First-principles data

WC gives Cl1 Lu1 O4 Sb2 (space group P4/mmm, no. 123) a cell volume per atom of 14.9 Å^3/atom.

EAM (force field) gives FeCoAl$_2$ intermetallic (space group I4$_1$/amd, no. 141) a cell volume per atom of 13.2 Å^3/atom.

HSE06 predicts that ordered Cd$_{0.25}$Hg$_{0.75}$S (space group I$\bar{4}$2m, no. 121) has a cell volume per atom of 26.0 Å^3/atom.

r²SCAN predicts that ordered In$_{0.8}$Al$_{0.2}$As (space group Cm, no. 8) (-1.5% (100) biaxial strain) has a cell volume per atom of 26.7 Å^3/atom.

rVV10 predicts that hafnium vanadium tin sulfide (HfV$_2$SnS$_8$) (space group P2/m, no. 10) (collinear AFM, moments changing sign from one (001) plane to the next) has a cell volume per atom of 20.7 Å^3/atom.

LDA predicts that C6H4ClNO2 (space group P1) has a cell volume per atom of 9.9 Å^3/atom. In the lab, it shows a volume of 11.08 Å³/atom (90 K, diffraction).

GFN1-xTB (tight binding) predicts that vanadium tungsten carbide (V$_3$WC$_4$) (space group P4/mmm, no. 123) has a cell volume per atom of 8.9 Å^3/atom.

rMS-RPBEl predicts that titanium zirconium oxide (Ti$_3$ZrO) (space group Pm$\bar{3}$m, no. 221) has a cell volume per atom of 15.5 Å^3/atom.

optPBE-vdW gives PtPdHgIn (space group Pmmm) a cell volume per atom of 18.4 Å^3/atom.

MACE-MPA-0 (machine-learned potential) gives Al6C3N2 (space group R-3m) a cell volume per atom of 11.5 Å^3/atom. Experiment gives it a volume of 11.08 Å³/atom (diffraction).

PET-OMat-S (machine-learned potential) gives rhodium palladium arsenide (RhPdAs) (space group P4/nmm, no. 129) (-0.8% uniaxial strain parallel to [100]) a cell volume per atom of 15.9 Å^3/atom.

r2SCAN+D3(BJ) gives zirconium nickel arsenide (ZrNiAs) (space group Cmcm, no. 63) (+0.8% (001) biaxial strain) a cell volume per atom of 16.7 Å^3/atom.

PET-OMat-S (machine-learned potential) gives Ta$_5$Co$_4$Mo intermetallic (space group P4/mmm, no. 123) a cell volume per atom of 15.0 Å^3/atom.

r²SCAN gives rubidium rhenium chloride (Rb$_2$ReCl$_6$) (space group Fm$\bar{3}$m, no. 225) a cell volume per atom of 28.0 Å^3/atom.

N12 gives PtRhNi intermetallic (space group P3m1, no. 156) a cell volume per atom of 13.4 Å^3/atom.

r²SCAN gives B2 Ga2 In1 Sb5 (space group R3m, no. 160) a cell volume per atom of 25.7 Å^3/atom.

MACE-MPA-0 (machine-learned potential) gives Ca4AgTiN2 (space group Amm2) a cell volume per atom of 21.8 Å^3/atom.

PET-OMat-S (machine-learned potential) gives LuCu$_2$Ni$_2$In intermetallic (space group P$\bar{4}$m2, no. 115) a cell volume per atom of 14.7 Å^3/atom.

PET-MAD-S 1.6 (machine-learned potential) gives sodium zinc fluoride (Na$_2$ZnF$_4$) (space group I4/mmm, no. 139) a cell volume per atom of 13.1 Å^3/atom.

PBEsol predicts that tungsten iron silicide (WFe$_3$Si$_2$) (space group P4/mmm, no. 123) (at a pressure of 6 GPa) has a cell volume per atom of 10.9 Å^3/atom.

PBEsol predicts that rubidium rhodium oxide (RbRh$_3$O$_6$) (space group C2/m, no. 12) has a cell volume per atom of 15.7 Å^3/atom.

MACE-MPA-0 (machine-learned potential) gives Co3 Ni3 Ru2 Ta2 Ti2 (space group Cm, no. 8) a cell volume per atom of 13.4 Å^3/atom.

AM05 gives MgMo5S8 (space group F-43m) a cell volume per atom of 18.1 Å^3/atom.

PET-OMAD-S (machine-learned potential) gives Ag$_7$Al intermetallic (space group Pmmm, no. 47) a cell volume per atom of 16.4 Å^3/atom.